crystal & space group & functional & result & observed \\
\hline
Sr3PdIn2 & Pnma & r²SCAN & unscreened plasma frequency 2.37 eV; root-mean-square Fermi velocity 3.12 ×10⁵ m/s; interconnect figure of merit ρλ 29.8 ×10⁻¹⁶ Ω m²; lowest plasma frequency ω_p 1.49 eV; largest principal value of ω_p 3.46 eV; ρ_0λ along the best axis 15.1 ×10⁻¹⁶ Ω m² & - \\
Ca2RuIr3Si4 & P-4m2 & r²SCAN & unscreened plasma frequency 4.43 eV; root-mean-square Fermi velocity 5.57 ×10⁵ m/s; interconnect figure of merit ρλ 14.9 ×10⁻¹⁶ Ω m²; lowest plasma frequency ω_p 3.05 eV; largest principal value of ω_p 4.97 eV; ρ_0λ along the best axis 11.9 ×10⁻¹⁶ Ω m² & - \\
La4NiGa3 & Pmm2 & r²SCAN & unscreened plasma frequency 2.36 eV; root-mean-square Fermi velocity 2.49 ×10⁵ m/s; interconnect figure of merit ρλ 24.7 ×10⁻¹⁶ Ω m²; lowest plasma frequency ω_p 2.17 eV; largest principal value of ω_p 2.60 eV; ρ_0λ along the best axis 21.4 ×10⁻¹⁶ Ω m² & - \\
La2Rh4As3P & P-4m2 & r²SCAN & unscreened plasma frequency 3.38 eV; root-mean-square Fermi velocity 3.77 ×10⁵ m/s; interconnect figure of merit ρλ 17.8 ×10⁻¹⁶ Ω m²; lowest plasma frequency ω_p 2.04 eV; largest principal value of ω_p 3.88 eV; ρ_0λ along the best axis 13.7 ×10⁻¹⁶ Ω m² & - \\
Ni2ZnSi & Fm-3m & r²SCAN & unscreened plasma frequency 7.39 eV; root-mean-square Fermi velocity 7.57 ×10⁵ m/s; interconnect figure of merit ρλ 6.90 ×10⁻¹⁶ Ω m² & - \\
CaRu4Ge6 & I-42m & r²SCAN & unscreened plasma frequency 0.89 eV; root-mean-square Fermi velocity 1.49 ×10⁵ m/s; interconnect figure of merit ρλ 102 ×10⁻¹⁶ Ω m²; lowest plasma frequency ω_p 0.80 eV; largest principal value of ω_p 1.05 eV; ρ_0λ along the best axis 75.5 ×10⁻¹⁶ Ω m² & - \\
VCoB & Pmma & r²SCAN & unscreened plasma frequency 2.35 eV; root-mean-square Fermi velocity 2.18 ×10⁵ m/s; interconnect figure of merit ρλ 21.8 ×10⁻¹⁶ Ω m²; lowest plasma frequency ω_p 1.53 eV; largest principal value of ω_p 3.21 eV; ρ_0λ along the best axis 12.7 ×10⁻¹⁶ Ω m² & - \\
Sc3CuN & Imma & r²SCAN & unscreened plasma frequency 2.47 eV; root-mean-square Fermi velocity 2.30 ×10⁵ m/s; interconnect figure of merit ρλ 21.4 ×10⁻¹⁶ Ω m²; lowest plasma frequency ω_p 2.26 eV; largest principal value of ω_p 2.71 eV; ρ_0λ along the best axis 15.5 ×10⁻¹⁶ Ω m² & - \\
La6Ag5Sb & Immm & r²SCAN & unscreened plasma frequency 2.55 eV; root-mean-square Fermi velocity 2.75 ×10⁵ m/s; interconnect figure of merit ρλ 23.3 ×10⁻¹⁶ Ω m²; lowest plasma frequency ω_p 2.38 eV; largest principal value of ω_p 2.83 eV; ρ_0λ along the best axis 19.2 ×10⁻¹⁶ Ω m² & - \\
Ba2CaBiO6 & Fm-3m & r²SCAN & unscreened plasma frequency 1.48 eV; root-mean-square Fermi velocity 1.39 ×10⁵ m/s; interconnect figure of merit ρλ 34.5 ×10⁻¹⁶ Ω m²; transport spin polarization -100 % & - \\
parkerite-type Rh3Bi2Se2 & - & r²SCAN & unscreened plasma frequency 2.23 eV; root-mean-square Fermi velocity 3.25 ×10⁵ m/s; interconnect figure of merit ρλ 36.6 ×10⁻¹⁶ Ω m²; lowest plasma frequency ω_p 1.89 eV; largest principal value of ω_p 2.76 eV; ρ_0λ along the best axis 24.3 ×10⁻¹⁶ Ω m² & plasma energy 3.47 eV (single crystal, in the basal plane, 295 K) \\
BaMnGe & P4/nmm & r²SCAN & unscreened plasma frequency 0.63 eV; root-mean-square Fermi velocity 2.00 ×10⁵ m/s; interconnect figure of merit ρλ 282 ×10⁻¹⁶ Ω m²; lowest plasma frequency ω_p 0.23 eV; largest principal value of ω_p 0.75 eV; ρ_0λ along the best axis 200 ×10⁻¹⁶ Ω m² & - \\
Cr3MnB4 & Pmm2 & r²SCAN & unscreened plasma frequency 2.19 eV; root-mean-square Fermi velocity 1.77 ×10⁵ m/s; interconnect figure of merit ρλ 19.8 ×10⁻¹⁶ Ω m²; lowest plasma frequency ω_p 1.61 eV; largest principal value of ω_p 2.59 eV; ρ_0λ along the best axis 14.5 ×10⁻¹⁶ Ω m² & - \\
DyAlGe & Cmcm & r²SCAN & unscreened plasma frequency 4.18 eV; root-mean-square Fermi velocity 7.12 ×10⁵ m/s; interconnect figure of merit ρλ 21.1 ×10⁻¹⁶ Ω m²; lowest plasma frequency ω_p 3.40 eV; largest principal value of ω_p 4.75 eV; ρ_0λ along the best axis 15.5 ×10⁻¹⁶ Ω m² & - \\
tI32-BaGe3 & - & r²SCAN & unscreened plasma frequency 4.50 eV; root-mean-square Fermi velocity 7.08 ×10⁵ m/s; interconnect figure of merit ρλ 19.1 ×10⁻¹⁶ Ω m²; lowest plasma frequency ω_p 2.01 eV; largest principal value of ω_p 5.33 eV; ρ_0λ along the best axis 14.3 ×10⁻¹⁶ Ω m² & - \\
ZrCoSi & Pnma & r²SCAN & unscreened plasma frequency 1.85 eV; root-mean-square Fermi velocity 2.08 ×10⁵ m/s; interconnect figure of merit ρλ 32.6 ×10⁻¹⁶ Ω m²; lowest plasma frequency ω_p 1.80 eV; largest principal value of ω_p 1.88 eV; ρ_0λ along the best axis 31.0 ×10⁻¹⁶ Ω m² & - \\
VSn2 & I4/mcm & r²SCAN & unscreened plasma frequency 3.15 eV; root-mean-square Fermi velocity 5.11 ×10⁵ m/s; interconnect figure of merit ρλ 27.7 ×10⁻¹⁶ Ω m² & - \\
La4Pt6O19 & I23 & r²SCAN & unscreened plasma frequency 0.67 eV; root-mean-square Fermi velocity 0.83 ×10⁵ m/s; interconnect figure of merit ρλ 96.3 ×10⁻¹⁶ Ω m²; transport spin polarization -100 % & - \\
Pd8Pt2Ga & C2/m & r²SCAN & unscreened plasma frequency 3.95 eV; root-mean-square Fermi velocity 2.64 ×10⁵ m/s; interconnect figure of merit ρλ 10.4 ×10⁻¹⁶ Ω m²; lowest plasma frequency ω_p 3.66 eV; largest principal value of ω_p 4.16 eV; ρ_0λ along the best axis 9.22 ×10⁻¹⁶ Ω m² & - \\
La2ScIn & I4/mmm & r²SCAN & unscreened plasma frequency 3.28 eV; root-mean-square Fermi velocity 3.57 ×10⁵ m/s; interconnect figure of merit ρλ 17.4 ×10⁻¹⁶ Ω m²; lowest plasma frequency ω_p 3.20 eV; largest principal value of ω_p 3.32 eV; ρ_0λ along the best axis 16.7 ×10⁻¹⁶ Ω m² & - \\
PdSn4S3 & Pm & r²SCAN+rVV10 & unscreened plasma frequency 3.34 eV; root-mean-square Fermi velocity 7.98 ×10⁵ m/s; interconnect figure of merit ρλ 36.8 ×10⁻¹⁶ Ω m²; lowest plasma frequency ω_p 0.90 eV; largest principal value of ω_p 4.16 eV; ρ_0λ along the best axis 24.4 ×10⁻¹⁶ Ω m² & - \\
HfTa5 & Cmmm & r²SCAN & unscreened plasma frequency 6.31 eV; root-mean-square Fermi velocity 4.70 ×10⁵ m/s; interconnect figure of merit ρλ 6.20 ×10⁻¹⁶ Ω m²; lowest plasma frequency ω_p 5.34 eV; largest principal value of ω_p 7.42 eV; ρ_0λ along the best axis 4.42 ×10⁻¹⁶ Ω m² & - \\
Gd2ZnGa3 & Cm & r²SCAN & unscreened plasma frequency 2.98 eV; root-mean-square Fermi velocity 5.55 ×10⁵ m/s; interconnect figure of merit ρλ 31.5 ×10⁻¹⁶ Ω m²; lowest plasma frequency ω_p 2.70 eV; largest principal value of ω_p 3.43 eV; ρ_0λ along the best axis 24.3 ×10⁻¹⁶ Ω m² & - \\
La4ScSb5 & I4/mmm & r²SCAN+rVV10 & unscreened plasma frequency 1.24 eV; root-mean-square Fermi velocity 4.40 ×10⁵ m/s; interconnect figure of merit ρλ 148 ×10⁻¹⁶ Ω m²; lowest plasma frequency ω_p 1.18 eV; largest principal value of ω_p 1.35 eV; ρ_0λ along the best axis 132 ×10⁻¹⁶ Ω m² & - \\
CaZn2Sn2 & P21/m & r²SCAN & unscreened plasma frequency 3.93 eV; root-mean-square Fermi velocity 9.69 ×10⁵ m/s; interconnect figure of merit ρλ 34.2 ×10⁻¹⁶ Ω m²; lowest plasma frequency ω_p 1.50 eV; largest principal value of ω_p 5.16 eV; ρ_0λ along the best axis 22.5 ×10⁻¹⁶ Ω m² & - \\
Nd2Co3Ga9 & Cmcm & r²SCAN & unscreened plasma frequency 2.70 eV; root-mean-square Fermi velocity 3.35 ×10⁵ m/s; interconnect figure of merit ρλ 24.2 ×10⁻¹⁶ Ω m²; lowest plasma frequency ω_p 2.12 eV; largest principal value of ω_p 2.98 eV; ρ_0λ along the best axis 19.9 ×10⁻¹⁶ Ω m² & - \\
LaMgNiAl & Amm2 & r²SCAN & unscreened plasma frequency 3.02 eV; root-mean-square Fermi velocity 4.12 ×10⁵ m/s; interconnect figure of merit ρλ 23.0 ×10⁻¹⁶ Ω m²; lowest plasma frequency ω_p 2.81 eV; largest principal value of ω_p 3.38 eV; ρ_0λ along the best axis 19.6 ×10⁻¹⁶ Ω m² & - \\
Nb2CuSn & P4/mmm & r²SCAN & unscreened plasma frequency 5.24 eV; root-mean-square Fermi velocity 6.61 ×10⁵ m/s; interconnect figure of merit ρλ 13.0 ×10⁻¹⁶ Ω m²; lowest plasma frequency ω_p 4.83 eV; largest principal value of ω_p 5.44 eV; ρ_0λ along the best axis 12.9 ×10⁻¹⁶ Ω m² & - \\
Ca4ZnTa3N8 & R-3m & r²SCAN & unscreened plasma frequency 3.32 eV; root-mean-square Fermi velocity 6.11 ×10⁵ m/s; interconnect figure of merit ρλ 27.3 ×10⁻¹⁶ Ω m²; lowest plasma frequency ω_p 3.06 eV; largest principal value of ω_p 3.44 eV; ρ_0λ along the best axis 25.9 ×10⁻¹⁶ Ω m² & - \\
MgCu2Ga & P63/mmc & r²SCAN & unscreened plasma frequency 7.13 eV; root-mean-square Fermi velocity 10.8 ×10⁵ m/s; interconnect figure of merit ρλ 10.7 ×10⁻¹⁶ Ω m²; lowest plasma frequency ω_p 5.55 eV; largest principal value of ω_p 7.80 eV; ρ_0λ along the best axis 9.21 ×10⁻¹⁶ Ω m² & - \\
Sr8MgCu2 & C2/m & r²SCAN & unscreened plasma frequency 2.13 eV; root-mean-square Fermi velocity 2.88 ×10⁵ m/s; interconnect figure of merit ρλ 34.4 ×10⁻¹⁶ Ω m²; lowest plasma frequency ω_p 1.79 eV; largest principal value of ω_p 2.34 eV; ρ_0λ along the best axis 28.8 ×10⁻¹⁶ Ω m² & - \\
Ti3Ta2B6 & Cmmm & r²SCAN & unscreened plasma frequency 4.30 eV; root-mean-square Fermi velocity 5.04 ×10⁵ m/s; interconnect figure of merit ρλ 14.3 ×10⁻¹⁶ Ω m²; lowest plasma frequency ω_p 3.18 eV; largest principal value of ω_p 5.53 eV; ρ_0λ along the best axis 8.79 ×10⁻¹⁶ Ω m² & - \\